Simulation summary

Crystal; Symmetry; System; Method; Remark; Result; experiment
bct indium metal; -; Bi(In) defect, 1 of 32 replaced; optPBE-vdW; -; density of states N(E) averaged over approximately E_F ± 0.4 eV 0.466 states/eV per atom; -
Pt₄CuGa(100) surface; C2/m; 11.0 Å slab; HISS; -; density of states N(E) averaged over approximately E_F ± 0.2 eV 0.366 states/eV per atom; -
ZrRhCuIn(110) surface; F4̄3m; 6.8 Å slab; DFT-PBEsol; -; vacuum work function 4.10 eV; -
Nb₂Pt(101) surface; I4/mcm; 12.0 Å slab; r2SCAN+D3(BJ)-ATM+SOC; doubtful: it includes the strain energy of another functional's geometry; γ_surf 2.77 J m-2; -
B19 TiPd; Pmma; Co(Pd) defect, 6.25% Co doping; hybrid DFT (HSE06); doubtful: the cells may differ in a second way, such as a distortion that only some of them made, so their differences needn't come from the stated change; density of states N(E) averaged over approximately E_F ± 0.4 eV 0.672 states/eV per atom; -
Cd2ZnSSe2; P3m1; -; DD-r2SCANH; -; "calculated maximum gap around the Fermi energy 2.067 eV; calculated ε(lowest unoccupied) − ε(highest occupied) 2.067 eV"; -
KBiS₂ (potassium bismuth disulfide); P3̄m1; (101̄0) slab, 7.0 Å slab; sX-LDA; -; calculated bandgap 2.10 eV; bulk KBiS2 (R-3m): band gap 1.55 eV (powder, diffuse reflectance)
RbLiBr₂(100) surface; Immm; 4.3 Å slab; DFT (r2SCAN); -; VBM depth below vacuum 6.44 eV; -
MnFe3Co10; Pm; -; DFT-PBEsol; doubtful; "mean interatomic distance between manganese and its 12 nearest neighbouring atoms 2.439 Å; mean interatomic distance between iron and its 12 nearest neighbouring atoms 2.439 Å"; -
Y4SeS2; R-3m; (10-11) surface, 13.3 Å film; BEEF-vdW; -; vacuum work function 3.68 eV; -
GaAsO₄ (gallium orthoarsenate); C222₁; (110) slab, 15.0 Å slab; DFT (LDA); -; calculated min. direct gap 3.312 eV; -
CaSeO₃ (calcium selenite); P2₁/c; H(O) defect (site 2 of 3), 1 of 24 replaced; DSH; doubtful; calculated maximum gap around the Fermi energy 3.413 eV; -